compound; symmetry; case; method; remark; highest-frequency Γ mode without LO–TO splitting [cm^-1]; experiment
rutile O2Sn; -; +1% biaxial strain parallel to (001); PBE+D3; without LO-TO splitting; 683; unstrained O2Sn (rutile, P42/mnm): highest zone-centre phonon 779.2 cm⁻¹ (powder, Raman)
Al5InSb6; P31m, trigonal; -2% biaxial strain parallel to (0001); LDA; without LO-TO splitting; 330; -
TiRuIrAl; P4mm; -1% uniaxial strain along [110]; PBEsol; without LO-TO splitting; 409; -
spinel Cr2O4Zn; -; -1.2% biaxial strain parallel to (001); rigid-ion Morse (force field); "not the ground state; without LO-TO splitting"; 859; unstrained Cr2O4Zn (cubic spinel, Fd-3m): highest zone-centre phonon 688 cm⁻¹ (single crystal, 300 K, Raman scattering)
Cl3Sc; R-3, rhombohedral; (0001) biaxial strain, ε_∥ = +4.5%, ε_⊥ = 0; r²SCAN+rVV10; without LO-TO splitting; 334; -
Sr2MgWO6; I4/m; +2% biaxial strain in the (001) plane; r²SCAN; without LO-TO splitting; 844; unstrained Sr2MgWO6 (I4/m): highest zone-centre phonon 857 cm⁻¹ (powder, Raman)
rock-salt TiN; Fm-3m; +2% uniaxial strain along [001]; PW91; without LO-TO splitting; 512; -
Co2AgCu; P-6m2; -; PET-OMat-S (machine-learned potential); without LO-TO splitting; 249; -
AcH2; Fm-3m, cubic; ε_[111] = -2.25%, uniaxial; r²SCAN; without LO-TO splitting; 968; -
Ca2TiRuO6; P4/mmm; -; MACE-MPA-0 (machine-learned potential); without LO-TO splitting; 730; -
MgO2Zn; P3m1, trigonal; ε_[0001] = -2%, uniaxial; SevenNet-l3i5 (machine-learned potential); without LO-TO splitting; 513; -
Sc2InBN4; P4/mmm; -; PBEsol; without LO-TO splitting; 1081; -
Sc2Te3; -; 2D sheet, -1% uniaxial strain along the shortest lattice vector; PBE; without LO-TO splitting; 244; -
Cd2AuAg; Fm-3m; -; PBE; without LO-TO splitting; 119; -
SnTe4Zn3; P4/mmm, tetragonal; -; PET-OMat-S (machine-learned potential); without LO-TO splitting; 123; -
NaBiSe2; P4/mmm; -; PET-OMat-S (machine-learned potential); without LO-TO splitting; 202; -
BGaSb2; R3m, rhombohedral; -; r²SCAN; without LO-TO splitting; 555; -
Si3N4; I-43d; on the lattice of Ge3N4; LDA; without LO-TO splitting; 773; unstrained Si3N4 (P63/m): highest zone-centre phonon 1047 cm⁻¹ (Raman)
w-InN; -; (10-10) biaxial strain, ε_∥ = +3%, ε_⊥ = 0; GFN1-xTB (tight binding); without LO-TO splitting; 408; InN (F-43m): highest zone-centre phonon 457 cm⁻¹ (film, Raman scattering)
CuNb; R-3m, rhombohedral; -; PET-OMat-S (machine-learned potential); without LO-TO splitting; 221; -
Al2SSe; R3m, rhombohedral; -; PET-OMat-S+D3(BJ) (machine-learned potential); without LO-TO splitting; 470; -
TiW; Pm-3m, cubic; +0.5% biaxial strain parallel to (001); PBE; without LO-TO splitting; 239; -
Co10Fe3Pd; P3m1, trigonal; -; SevenNet-l3i5 (machine-learned potential); without LO-TO splitting; 416; -
Cd2CrNiPt2; R3m, rhombohedral; -; PET-OMat-S (machine-learned potential); "not the ground state; without LO-TO splitting"; 169; -
Al3As2P; Imm2, orthorhombic; -; GFN1-xTB (tight binding); without LO-TO splitting; 404; -
Al2B3GaN6; P3m1, trigonal; -; SevenNet-l3i5 (machine-learned potential); without LO-TO splitting; 1127; -
AgIn3O2; R-3m, rhombohedral; -; PBEsol; without LO-TO splitting; 478; -
GeSi; P21/m, monoclinic; -1.2% biaxial strain parallel to (001); GFN1-xTB (tight binding); without LO-TO splitting; 450; Si0.5Ge0.5 (diamond-type random alloy, Fd-3m): highest zone-centre phonon 490 cm⁻¹ (film, 300 K, Raman scattering)
Br6CdPbRb2; P4/mmm, tetragonal; -; PET-MAD-S 1.6 (machine-learned potential); without LO-TO splitting; 172; -
BrGdO; P4/nmm, tetragonal; -2% biaxial strain parallel to (001); PBE+D3(BJ); without LO-TO splitting; 525; -
Ga3LuO6; Cm, monoclinic; -; PBEsol; "doubtful: it relaxed to a cell whose proportions differ from the given one's by over 8%; without LO-TO splitting"; 759; -
rock-salt SiC; Fm-3m; -; PET-MAD-S 1.6 (machine-learned potential); without LO-TO splitting; 408; SiC (3C (zinc blende), F-43m): highest zone-centre phonon 797.5 cm⁻¹ (292 K, FTIR reflectance)